DFT results

With HSE06 hybrid DFT, we obtain for ScPSe₄ [C2/m] a calculated band gap of 1.72 eV.

When NaNbO3 (perovskite, Pbcm) is measured, the band gap is 3.3 eV. Calculations on NaNbO3 [Cmc21] with r²SCANh yield a calculated band gap of 4.12 eV.

With r²SCAN+rVV10, we obtain for KSr₂Ir [R-3m] a calculated band gap of 0.00 eV.

Calculations on Na4Zn3V3O12Cl [R3c] with HSE06 hybrid DFT yield a calculated band gap of 4.95 eV.

Calculations on LiMgNb₃O₆ [P6₃22] with r2SCAN meta-GGA yield a calculated band gap of 1.80 eV.

Calculations on Ta₂SiTe₄ [P-1] with HSE06 hybrid DFT yield a calculated band gap of 0.28 eV.

With HSE06 hybrid DFT, we obtain for C16H20B2N2 [P21/c] a calculated band gap of 2.39 eV.

With HSE06 hybrid DFT, we obtain for Gd2WO6 [P212121] a calculated band gap of 4.95 eV.

With an optimally tuned hybrid with spin-orbit coupling, we obtain for CaZnO2 [R-3m] a calculated band gap of 4.90 eV.

With HSE06 hybrid DFT, we obtain for Ba₃Sc₂Ir₂O₁₂ [Pn-3m] a calculated band gap of 1.22 eV.

In experiments on WSe2 (2H, P63/mmc), the band gap is 1.3 eV (time-resolved ARPES). Calculations on tungsten diselenide [R3m] with HSE06+D3 yield a calculated band gap of 1.27 eV.

Calculations on AlSn₂F₇ [C2/m] with r2SCAN meta-GGA yield a calculated band gap of 3.66 eV.

Calculations on Pd₂Se₂S [Pmmn] with HSE06 hybrid DFT yield a calculated band gap of 0.87 eV.

With HSE06 hybrid DFT, we obtain for CdHfF₆ [Fm-3m] a calculated band gap of 8.03 eV.

In the lab, Dy2S3 (Pnma) shows a band gap of 1.77 eV (orthorhombic). With HSE06 hybrid DFT, we obtain for α-dysprosium(III) sulfide (remark: 4f levels left out) a calculated band gap of 1.49 eV.

Calculations on BeWO(PO₄)₂ [P2/c] with HSE06 hybrid DFT yield a calculated band gap of 3.85 eV.